Computed values

Crystal	Space group	System	Method	Remark	Result	experiment
InGa₃NAs₃	Amm2	-	r2SCAN meta-GGA	-	mean density of states in a window of roughly ±0.2 eV centred on EF 0.177 states/eV per atom	-
RbNa₂Bi	Fm-3m	-	HSE06 hybrid DFT	-	volume 32.3 Å³/atom	-
CaLaIn₄	Imm2	[100] axis strained uniaxially by -2%	HSE06 hybrid DFT	-	theoretical bandgap energy 0.00 eV	-
LiScAlBiO₆	R3	[1-100] axis strained uniaxially by -1.5%	PET-OMat-S (machine-learned potential)	-	strain energy 1.381 meV/atom; uniaxial stress (+ tensile, − compressive) -2.634 GPa	-
stannite-type Ag₂ZnGeS₄	-	-	HSE06 hybrid DFT	-	E_form -0.46 eV/atom	Ag2ZnGeS4 (phase not stated): formation enthalpy -449.2 kJ/mol (298.15 K, from equilibrium with GeS, GeS2 and ZnS, extrapolated from about 500 K, EMF of galvanic cells)
YSbV₂O₈	I-4m2	-	r2SCAN+D3(BJ)-ATM	-	theoretical bandgap energy 2.40 eV	-
CsKCd₂P₂	P-3m1	-	r2SCAN meta-GGA	-	hole effective mass mh* harmonically averaged over directions 0.139 m_0	-
CdB2ZrS3O3	P1	-	HSE06 hybrid DFT	without LO-TO splitting	highest Γ-point phonon frequency 1298 1/cm	-
Ga₂PbBr₆	R3	-	r2SCAN+D3(BJ)	without LO-TO splitting	highest Γ-point phonon frequency 315 1/cm	-
Ga2Al3P2Bi3	R3m	on the lattice of Ga2Al3P2Sb3	HSE06 hybrid DFT	-	theoretical bandgap energy 0.27 eV	-
Fe₂PtPd	P4/mmm	+2.4% isotropic strain within the (001) plane	r2SCAN meta-GGA	-	volume 14.1 Å³/atom	-
MnP-type tungsten phosphide	-	-	optB88-vdW	-	E_form -0.34 eV/atom	-
Mg4Ag5PdSn2	Cm	-	DFT (PBEsol)	-	volume 18.0 Å³/atom	-
PtAl₇	P-1	-	r2SCAN meta-GGA	-	mean density of states in a window of roughly ±0.2 eV centred on EF 0.306 states/eV per atom	-
Pb₃HgSe₄	P4/mmm	-	DFT (PBEsol)	-	volume 27.0 Å³/atom	-
HfTiVN₃	P3m1	-0.8% isotropic strain within the (0001) plane	r2SCAN meta-GGA	-	mean density of states in a window of roughly ±0.2 eV centred on EF 0.484 states/eV per atom; strain energy 1.767 meV/atom; direction-averaged in-plane stress σip (positive for tension) -3.741 GPa	-
CoAl₇	P2/m	lattice parameters set to AgAl₇ values	optB88-vdW	-	mean density of states in a window of roughly ±0.2 eV centred on EF 0.529 states/eV per atom	-
Sc₃CoNi₂	P4/mmm	-	PBEsol+DMFT	-	maximum dynamically screened moment of a d shell in the paramagnetic state 0.293 μ_B; largest instantaneous d-shell moment m_inst 1.451 μ_B; quasiparticle mass renormalisation 1.274	-
SrCaPt₂Zn	Imm2	-	AM05	-	mean density of states in a window of roughly ±0.2 eV centred on EF 0.410 states/eV per atom	-
Al4BAs5	R3m	-	DFT (PBEsol)	without LO-TO splitting	highest Γ-point phonon frequency 623 1/cm	-
cinnabar-type cadmium telluride	P3₁21	-	r2SCAN meta-GGA	without LO-TO splitting	highest Γ-point phonon frequency 160 1/cm	CdTe (F-43m): highest zone-centre phonon 141 cm⁻¹ (Raman scattering)
Mn2Fe2Ni	I4mm	+1% uniaxial strain along [001], other dimensions held	SevenNet-0 (machine-learned potential)	-	lowest q = 0 optical phonon frequency ν_opt (minus sign if imaginary) 123.4 1/cm	-
MoWIrNi	Fmmm	-	HSE06 hybrid DFT	-	E_form -0.09 eV/atom	-
Ta₂MnFeRu₄	I4/mmm	-	DFT (PBEsol)	-	volume 14.2 Å³/atom	-